| Compound | Space group | System | Method | Remark | Result | observed |
|---|---|---|---|---|---|---|
| BaSnO3 | R-3 | - | r²SCAN | - | static k value 12.5 | BaSnO3 (perovskite, Pm-3m): static permittivity 18 (298 K) |
| Ti3NbPd8 | C2/m | - | GGA-PBEsol | - | bulk modulus 153 GPa | - |
| GaAlInB2N5 | Cm | - | AM05 | doubtful: it includes the strain energy of another functional's geometry | ΔE$_{mix}$ vs. Cm GaAl$_2$B$_2$N$_5$ and Cm GaIn$_2$B$_2$N$_5$ 35.46 meV per atom | - |
| RbPbTlBr6 | P312 | - | r²SCAN | without LO-TO splitting | highest optical phonon frequency at Γ 145 cm-1 | - |
| Ga2AlN2P | Imm2 | - | r²SCAN | - | harmonic average of the effective mass of holes over crystal directions 0.444 m_e | - |
| LuC8 | P6/mmm | - | r²SCAN | - | calculated density 5.022 g/cm^3; mean nearest-neighbor separation 1.552 Å; lattice parameter along the a axis 4.999 Å; cell length c 4.141 Å; ⟨d$_{NN}$⟩ (Lu site, 12-fold coordination) 2.532 Å | - |
| trigonal Sn$_4$Si$_3$C | P3m1, no. 156 | - | LDA | - | calculated electronic band gap 0.00 eV | - |
| galena (PbS) | - | - | GGA-PBEsol | - | volume 25.7 Å³/atom | volume 26.06 Å³/atom (250 K, diffraction) |
| tetragonal Ag$_4$Nb | I4/m, no. 87 | - | GGA-PBEsol | - | D(E) averaged from about 0.2 eV below to about 0.2 eV above E$_F$ 0.988 states/eV per atom | - |
| monoclinic Mg$_2$SrBa$_2$As$_4$ | C2/m, no. 12 | - | GGA-PBEsol | - | G$_{Hill}$ 27.25 GPa; modulus of elasticity (Hill average) 67.60 GPa; highest Gamma-point phonon wavenumber of the calculated cell 275.8 cm-1; ΔE$_{mix}$ vs. C2/m Ba$_3$Mg$_2$As$_4$ and C2/m Sr$_3$Mg$_2$As$_4$ -11.27 meV per atom; Poisson's ratio (Hill) 0.240; isotropic aggregate V$_P$ 4.098 km/s | - |
| trigonal ordered Ta$_{0.5}$Nb$_{0.5}$S | P-31m, no. 162 | - | LDA | - | D(E) averaged from about 0.4 eV below to about 0.4 eV above E$_F$ 0.568 states/eV per atom; ΔE$_{mix}$ vs. P63/mmc NbS and P63/mmc TaS -3.517 meV per atom; highest Gamma-point phonon wavenumber of the calculated cell 406.2 cm-1 | - |
| rhombohedral AlB$_3$P$_4$ | R3m, no. 160 | - | HSE06 | - | calculated direct gap E$_g$,dir 2.188 eV | - |
| MgSnO3 | P21/m | +1.5% biaxial strain in the (001) plane | rVV10 | - | lowest zone-centre optic mode frequency (negative when imaginary) 85.21 cm-1 | - |
| HfSiO4 | P-421m | - | HSE06 | - | calculated electronic band gap 4.82 eV | HfSiO4 (amorphous): band gap 6.0 eV |
| trigonal GaCuSe$_2$ | P3m1, no. 156 | - | rev-vdW-DF2 | - | formation enthalpy -0.36 eV atom⁻¹ | GaCuSe2 (I-42d): formation enthalpy -316.6 kJ/mol, or -0.8203 eV/atom |
| orthorhombic tridymite (SiO$_2$) | C222$_1$, no. 20 | -2% [001] uniaxial strain | HSE06 | - | volume 15.1 Å³/atom | unstrained SiO2 (C2221): volume 15.08 Å³/atom (diffraction) |
| tetragonal CdCN$_2$ | I-42d, no. 122 | - | GGA-PBEsol | - | CBM effective mass 0.83 m_e | - |
| hexagonal TaB$_2$ | - | - | GGA-PBEsol | - | lowest zone-centre optic mode frequency (negative when imaginary) 414.3 cm-1 | - |
| Ti5NbN6 | P-3m1 | - | HSE06 | - | formation enthalpy -1.71 eV atom⁻¹ | - |
| rhombohedral Cd$_4$HgSTe$_4$ | R3m, no. 160 | - | Stillinger-Weber (force field) | - | G$_{Hill}$ 21.05 GPa; modulus of elasticity (Hill average) 54.76 GPa; C11 76.08 GPa; C12 31.88 GPa; C13 29.19 GPa; C33 79.77 GPa | - |
| L12 Pd$_3$Ti | - | - | HISS | - | volume 14.6 Å³/atom | volume 13.94 Å³/atom (diffraction) |
| tetragonal GaCu$_2$LaGe | I4mm, no. 107 | - | r²SCAN | - | calculated density 7.442 g/cm^3; mean nearest-neighbor separation 2.620 Å; lattice parameter along the a axis 4.245 Å; cell length c 10.11 Å; ⟨d$_{NN}$⟩ (Cu site, 4-fold coordination) 2.461 Å | - |
| orthorhombic AlInSc$_2$N$_4$ | Cmmm, no. 65 | biaxially strained by -2% in the (100) plane | r²SCAN | - | lattice parameter along the a axis 6.363 Å; cell parameter along the b axis 8.753 Å; cell length c 3.067 Å; calculated density 5.595 g/cm^3; mean nearest-neighbor separation 2.144 Å; distance from scandium to the closest atom in its first coordination shell 2.195 Å | - |
| tetragonal Al$_2$ZnMgSr | I-4m2, no. 119 | - | r²SCAN | - | D(E) averaged from about 0.2 eV below to about 0.2 eV above E$_F$ 0.416 states/eV per atom; Drude plasma energy ħω_p averaged over directions 5.340 eV; basal-plane Drude plasma energy ħω_p 4.925 eV; ħω_p,c 6.085 eV; direction-averaged resistivity scaling figure of merit (ρ$_{0λ}$) 14.30 10⁻¹⁶ Ω m²; basal-plane ρλ 16.24 10⁻¹⁶ Ω m² | - |